DFT results

When tetragonal Na4CdTl3 [P-4m2, tetragonal] (-3% biaxial strain in (100), no Poisson relaxation) is calculated with revPBE, the density of states within about 0.2 eV of the Fermi level is 0.275 states/eV per atom, the energy relative to the unstrained cell is 7.378 meV/atom and the mean in-plane stress, positive in tension is -1.530 GPa.
When monoclinic MgZn6O7 [C2/m, monoclinic] is calculated with hybrid DFT (HSE06), the computed band gap is 2.81 eV.
When orthorhombic SnGe2SiO8 [Pmmm, orthorhombic] (+2% uniaxial deformation along [010]) is calculated with DFT (PBE), the lattice constant a is 2.921 Å, the lattice constant b is 6.465 Å, the lattice constant c is 6.477 Å, the density is 5.703 g/cm³, the mean distance to the nearest neighbour is 1.886 Å and the shortest distance from Si to its first shell of neighbours is 1.819 Å.
We ran DFT (PBE) on trigonal ordered AlAs0.5Sb0.5 [P3m1, trigonal] and found that its lowest optical phonon at the zone centre (negative if imaginary) is 55.39 cm⁻¹.
When C15 SrIr2 ((001) in-plane biaxial strain of +1%) is calculated with DFT (PBEsol), the volume is 18.8 Å³ per atom.
When rhombohedral GaAlO3 [R3c, rhombohedral] (lattice fixed to that of InAlO3) is calculated with DFT (PBEsol), the mean distance to the nearest neighbour is 1.971 Å and the mean distance from the Ga site to its 6 nearest neighbours is 2.077 Å.
When hexagonal Fe2Pd [P-6m2, hexagonal] is calculated with PW91, the density of states within about 0.2 eV of the Fermi level is 1.082 states/eV per atom, the spin polarisation near the Fermi level is -71.87 % and the largest spin moment on one atom is 2.833 μB.
When cubic In4AsN3 [P-43m, cubic] (+0.75% uniaxial deformation along [001]) is calculated with DFT (PBE), the energy relative to the unstrained cell is 0.176 meV/atom and the uniaxial stress, positive in tension is 0.476 GPa.
When K4SrSe2F2 [P4/mmm] (+1.2% uniaxial strain along [001]) is calculated with DFT (LDA), the volume is 32.6 Å³ per atom.
When PbSiGe2 [P3m1] (at 1.5 GPa) is calculated with PET-MAD-S 1.6 (machine-learned potential), the volume is 25.7 Å³ per atom.
We ran DFT (PBE) on rhombohedral Ni3AuGe6 [R-3m, rhombohedral] and found that its computed gap between filled and empty bands at the mesh's k-points, which can be wider than the band gap (0 if under 0.1 eV) is 0.00 eV.
We ran SevenNet-l3i5 (machine-learned potential) on RbCuO [I4/mmm] and found that its formation energy is -0.97 eV per atom.
When rhombohedral Li2IrReO6 [R-3, rhombohedral] is calculated with DFT (LDA) (remark: doubtful: it includes the strain energy of another functional's geometry), the formation energy is -1.98 eV per atom.
When NaCl-type rubidium iodide (at a pressure of 4.5 GPa) is calculated with rSCAN, the volume is 40.2 Å³ per atom. As measured, RbI (Fm-3m) at ambient pressure has a volume of 49.21 Å³/atom (diffraction).
We ran DFT (PBEsol) on hexagonal LaTiGa4 [P6/mmm, hexagonal] (lattice fixed to that of SrTiGa4) and found that its mean distance to the nearest neighbour is 2.654 Å and its mean distance from the La site to its 12 nearest neighbours is 3.345 Å.
We ran DFT (PBE) on orthorhombic ordered CsCl0.6Br0.4 [Cmmm, orthorhombic] and found that its mean electron effective mass is 0.33 electron masses.
We ran PBE+D3(BJ) on Sb2S3 [C2/m] (+1.5% biaxial strain in the (001) plane) (remark: doubtful) and found that its mean electronic relative permittivity is 13.56 and its long-wavelength refractive index (mean over directions) is 3.683. In the lab, unstrained Sb2S3 (Pnma) shows an electronic permittivity of 7.2 (in the basal plane, 320 K, infrared reflectance). In the lab, unstrained Sb2S3 (amorphous) shows a refractive index of 3.148 (at 633 nm, ellipsometry).
We ran HSE06@PBE on tetragonal NbO2 (niobium dioxide) [I4_1/a, tetragonal] and found that its computed smallest direct gap is 1.381 eV.
When tetragonal ordered ZnS0.5Se0.5 [P-4m2, tetragonal] is calculated with GLLB-SC, the mean electron effective mass is 0.15 electron masses.
We ran DFT (PBEsol) on AlGa3As4 [P-43m] (on the lattice of AlIn3As4) and found that its mean distance to the nearest neighbour is 2.583 Å and its mean distance from the Ga site to its 4 nearest neighbours is 2.588 Å.
We ran hybrid DFT (HSE06) on orthorhombic HfZr2TiO8 [C222, orthorhombic] and found that its computed band gap is 4.63 eV.
When hexagonal AlP (aluminum phosphide) [P-6m2, hexagonal] is calculated with DFT (PBE), the computed band gap is 0.00 eV. In experiments on AlP (F-43m), the band gap is 2.45 eV (300 K, indirect absorption edge).
We ran DFT (PBE) on monoclinic Y2In3BN6 [Cm, monoclinic] (remark: doubtful) and found that its hole mass (harmonic mean over directions) is 1.339 m_e.
When trigonal Ga5InSb6 [P3m1, trigonal] is calculated with DFT (PBEsol), the volume is 29.6 Å³ per atom.
When simple cubic bismuth is calculated with DFT (r2SCAN), the density of states within about 0.2 eV of the Fermi level is 0.548 states/eV per atom and the mean Fermi velocity is 17.18 10⁵ m/s.
We ran DFT (PBEsol) on tetragonal BaPb2Sn3O9 [P4/mmm, tetragonal] (+1.5% uniaxial deformation along [110]) and found that its mean transverse strain is -0.387 %.
When tetragonal Y2CoO4 [I4/mmm, tetragonal] (at a pressure of 4 GPa) is calculated with DFT (PBEsol), the density of states within about 0.2 eV of the Fermi level is 0.367 states/eV per atom, the spin polarisation near the Fermi level is -62.28 % and the largest spin moment on one atom is 1.496 μB.
When Nd2Co19Si3 [C2/m] is calculated with DFT (PBE), the volume is 12.4 Å³ per atom.
When HfSiC2 [P63mc] is calculated with AM05, the mean electron effective mass is 0.49 electron masses.
We ran MACE-MPA-0 (machine-learned potential) on HfWO4 [P4/mmm] (+1.5% uniaxial strain along [001]) and found that its energy relative to the unstrained cell is 3.609 meV/atom and its uniaxial stress, positive in tension is 7.095 GPa.
When tetragonal ordered InP0.25As0.75 [I-42m, tetragonal] is calculated with DFT (PBE), the volume is 28.8 Å³ per atom.
When trigonal KErH2 [P-3m1, trigonal] is calculated with DFT (PBE), the net magnetic moment is 0.57 μB per atom.